DFT results

compound & space group & theory & volume per atom [A^3/atom] & lab value \\
\hline
γ-P3N5 & - & SCAN+rVV10 & 9.2 & volume = 9.25 Å³/atom (diffraction) \\
GeO2 & Pna2_1 & r2SCAN+rVV10 & 14.7 & GeO2 (P42/mnm): volume = 9.21 Å³/atom (diffraction) \\